First-principles data

compound & symmetry & case & method & result & experiment \\
\hline
trigonal Cs$_{2}$MoI$_{3}$Br$_{3}$ & P$\bar{3}$m1 & ε$_{biax}$ = +2% in the (0001) plane, all other strains zero & r2SCAN meta-GGA & magnetic moment per atom 0.22 μ_B/atom & - \\
tetragonal Mo$_{4}$Fe & I4/m & - & MACE-MPA-0 (machine-learned potential) & atomic volume 15.0 Å3/atom & - \\
hexagonal Fe$_{6}$InGaB & P$\bar{6}$ & magnetic ordering: ferromagnetic & r2SCAN+rVV10 & magnetic moment per atom 1.69 μ_B/atom & - \\
monoclinic BaP$_{3}$ & P2$_{1}$/c & - & rMS-RPBEl & strong optical absorption onset E$_{onset}$ at 10 μm⁻¹ 2.135 eV; reflectance (589 nm) 35.81 %; index of refraction at 589 nm 3.938; extinction coefficient κ (λ = 589 nm) 0.394; index of refraction at 193 nm 1.874; extinction coefficient κ (λ = 193 nm) 2.043 & - \\
La4In3 & R-3 & - & SOGGA & DOS within ~0.4 eV of E$_{F}$ 1.006 states/eV per atom & - \\
Ni2SiSe4 & Fd-3m & - & DFT (PBEsol) & E$_{f}$ -0.26 eV atom⁻¹ & - \\
413 MAX phase Ti$_{4}$AlN$_{3}$ & - & - & DFT (PBEsol) & atomic volume 11.1 Å3/atom & volume 11.33 Å³/atom (diffraction) \\
rhombohedral Nb$_{6}$Au$_{7}$ & R$\bar{3}$m & - & DFT (PBEsol) & atomic volume 17.5 Å3/atom & - \\